Simulation summary

WMo2 (P-3m1, #164), under uniaxial strain of +3% in the [0001] direction, other dimensions fixed; DFT (PBE); density of states N(E) averaged over approximately E_F ± 0.2 eV 0.583 states/eV per atom; mean carrier speed at the Fermi energy 7.111 10⁵ m/s; E_strained − E_unstrained 17.22 meV per atom; uniaxial stress (+ tensile, − compressive) 11.23 GPa
In2GaAs3 (C222_1, #20), in the In2GaSb3 lattice; DFT (PBE); average nearest-neighbour interatomic distance 2.760 Å; mean As-site bond distance (CN = 4) 2.814 Å
boron nitride (BN) (Fmm2, #42); MACE-MPA-0 (machine-learned potential) (remark: doubtful: it includes the strain energy of another functional's geometry); formation energy from the elements -1.33 eV atom⁻¹ [lab value: BN (hexagonal, P63/mmc): formation enthalpy -60.2 kcal/mol (298 K, fluorine combustion calorimetry)]
wurtzite cadmium(II) telluride (P6_3mc, #186); DFT (PBE); calculated band gap 0.82 eV [lab value: CdTe (P63mc): band gap 1.47 eV (film, UV-Vis absorption)]